zinc-blende germanium carbide (-2.25% isotropic strain within the (110) plane) was studied in PBEsol, where its lowest optical phonon at the zone centre (negative if imaginary) equals 673.6 cm⁻¹, its mean electronic relative permittivity equals 7.747 and its long-wavelength refractive index (mean over directions) equals 2.783. Within PBE, MnZnTe2 [#8] (+1.5% isotropic strain within the (010) plane) is found to have a lattice constant a of 7.634 Å, a lattice constant b of 4.350 Å, a lattice constant c of 7.782 Å, a density of 5.106 g/cm³, a mean distance to the nearest neighbour of 2.692 Å and a shortest distance from Zn to its first shell of neighbours of 2.686 Å. Within PBEsol, hexagonal rhenium diboride (-2% uniaxial strain parallel to [1-100]) is found to have a volume of 9 Å³ per atom. When unstrained ReB2 (P63/mmc) is measured, the volume is 9.08 Å³/atom (diffraction). Within PBE, Hf2P [#189] (+3% isotropic strain within the (0001) plane) is found to have a density of states within about 0.2 eV of the Fermi level of 0.867 states/eV per atom.